DFT results

Task: estimate the revPBE+D3(BJ) result for a (100)-oriented KAg2AsO4 surface in I-42m (5.9 Å film).
Answer: calculated band gap 1.06 eV

Q: What does TPSS give for Sb substituting for Ge in GeSi3C3Sn in P3m1 (1 in 4)?
A: The density of states within about 0.4 eV of the Fermi level is 0.197 states/eV per atom.

Task: estimate the DFT (PBEsol) result for a (10-10)-oriented MoGe surface in P6/mmm (10.9 Å film).
Answer: density of states within about 0.2 eV of the Fermi level 0.594 states/eV per atom

Q: What does r2SCAN meta-GGA give for the Ta_Nb defect in NbMoSe2Te2 in P-6m2 (1 in 4) (remark: doubtful)?
A: The density of states within about 0.4 eV of the Fermi level is 0.405 states/eV per atom.

Q: What does DFT (PBEsol) give for SiWO4 in Cmmm?
A: The density of states within about 0.2 eV of the Fermi level is 0.292 states/eV per atom.

Task: estimate the DFT (PBEsol) result for BST 50/50 in Pmm2.
Answer: calculated widest gap near the Fermi level 1.961 eV and calculated gap between filled and empty levels 1.961 eV
In the lab, Ba0.5Sr0.5TiO3 (alloy, Pm-3m) shows an optical gap of 3.2 eV (film, spin-coated at 8000 rpm on Si(100), annealed 850 C, reflectance Tauc plot).

Q: What does DFT-LDA give for a two-dimensional crystal of tungsten sulfide selenide (remark: doubtful: it includes the strain energy of another functional's geometry)?
A: The formation energy is -0.79 eV/atom.

Q: What does DFT (PBE) give for the Fe_Mn defect in rutile-type manganous fluoride (1 in 8)?
A: The substitution energy is 1.39 eV.

Task: estimate the DFT (PBE) result for a (11-20)-oriented tantalum monosulfide surface in P-6m2 (9.8 Å film).
Answer: work function 4.00 eV

Q: What does WC give for a (100)-oriented dibismuth triselenide surface in Pnma (11.7 Å film)?
A: The calculated smallest direct gap is 0.992 eV.
Measurements on bulk Bi2Se3 (rhombohedral alpha, R-3m) find a band gap of 0.35 eV.

Task: estimate the DFT (PBE) result for a (0001)-oriented film of Ir2Ni (about 13 Å thick ({111} on the underlying cubic axes), with Ru for the outermost Ir).
Answer: mean distance to the nearest neighbour 2.557 Å, height between the outermost atoms 10.42 Å and distance from a replaced site to the nearest atom of the rest of the film 2.526 Å

Task: estimate the DFT (PBEsol) result for a (11-20)-oriented Li4PCl surface in R-3m (8.4 Å film).
Answer: surface energy 0.42 J/m2

Q: What does DFT (PBEsol) give for a (11-20)-oriented InAl2P2As surface in P3m1 (8.0 Å film)?
A: The electron affinity is 4.23 eV.

Q: What does r2SCAN meta-GGA give for the neutral S_Tl defect in Tl2As2SnS6 in P-3 (33-atom cell)?
A: The net spin moment of the cell is 1 μB and the largest spin moment on one atom is 0.313 μB.

Q: What does rSCAN give for a (110)-oriented BC8 elemental silicon surface (7.0 Å film, hydrogen-capped)?
A: The ionization energy is 4.90 eV.

Task: estimate the DFT (PBE) result for the N_C defect (next to 3 Si and 1 Ta) in TaSiC2 in P3m1 (1 in 18).
Answer: substitution energy -1.04 eV

Task: estimate the vdW-DF2 result for IrWO5 in Amm2.
Answer: density of states within about 0.4 eV of the Fermi level 0.280 states/eV per atom

Task: estimate the DFT (PBEsol) result for a (0001)-oriented Ag2In3 surface in P-3m1 (5.8 Å film).
Answer: surface energy 0.54 J/m2

Task: estimate the DFT (PBEsol) result for the (110) surface of rock-salt LuSe in Fm-3m (7.8 Å film).
Answer: mean distance to the nearest neighbour 2.739 Å, distance between the film's outermost nuclei 6.133 Å and shortest distance between two atoms 2.694 Å

Q: What does HSEsol give for a (010) film of AuSe (about 8 Å thick, with Ag for the outermost Au)?
A: The electron affinity is 4.35 eV.

Task: estimate the DFT (PBEsol) result for a (11-20)-oriented Al2NP surface in R-3m (9.4 Å film).
Answer: surface energy 0.43 J/m2

Q: What does DFT (PBE) give for HfSnO4 in C2/m?
A: The shortest distance between two atoms is 2.047 Å.

Q: What does PBE+D3(BJ) give for W2V2S7Se in Pm (remark: doubtful)?
A: The density of states within about 0.4 eV of the Fermi level is 0.445 states/eV per atom.

Q: What does DFT-LDA give for B2PN in Cm?
A: The hole mass (harmonic mean over directions) is 0.494 m_e.